First-principles data

PET-OMat-S (machine-learned potential) run on orthorhombic PtTe5 (space group Cmmm), gold atom occupying a platinum lattice site (AuPt), site fraction 1/6 finished: substitution energy = 0.8 eV
HSE run on hexagonal BaCaNi4Ge2(11-20) slab (space group P-6m2), 8.1 Å thick finished: work function = 3.2 eV
HSE run on cubic Cu7Al (space group Fm-3m), neutral copper vacancy (VCu) (next to 12 Cu), 32-atom supercell finished: density of states within about 0.4 eV of the Fermi level = 0.225 states/eV per atom
MACE-MPA-0+D3(BJ) (machine-learned potential) run on delta-gallium(II) selenide (space group P63mc) finished: volume = 25 Å³/atom; vs lab value: volume 24.41 Å³/atom (diffraction)
GGA-PBEsol run on tetragonal Hf3Zr2CN4(110) slab (space group I4/mmm), 4.5 Å thick finished: surface energy = 1.8 J/m2
GGA-PBEsol run on rhombohedral CsClF6(11-20) slab (space group R-3), 11.8 Å thick finished: ionization energy = 7.9 eV
HSE run on orthorhombic NbPtGe(010) slab (space group Pnma), 5.9 Å thick (remark: doubtful: it includes the strain energy of another functional's geometry) finished: surface energy = 2.1 J/m2
r2SCAN+D3(BJ)+SOC run on monoclinic BaAgBiSe3 (space group P21/m) (remark: doubtful: it includes the strain energy of another functional's geometry) finished: energy of formation = -1.0 eV/atom
SevenNet-l3i5 (machine-learned potential) run on tetragonal Hf2WGa2(100) slab (space group P4/mbm), 13.8 Å thick finished: surface energy = 1.7 J/m2
r²SCAN run on rhombohedral LaY2Fe9 (space group R-3m), neutral yttrium vacancy (VY), 36-atom cell, chemical potentials of the pure elements (remark: doubtful: it includes the strain energy of another functional's geometry) finished: defect formation energy = 2.3 eV
LDA run on SrVAlS4 (space group P4/nbm) finished: largest spin moment on one atom = 1.727 μB
PBEsol+DMFT run on orthorhombic Mn3Ir4Ga (space group Pmmm) finished: largest lasting moment of a d shell in the paramagnet = 2.849 μB, largest instantaneous moment of a d shell = 3.197 μB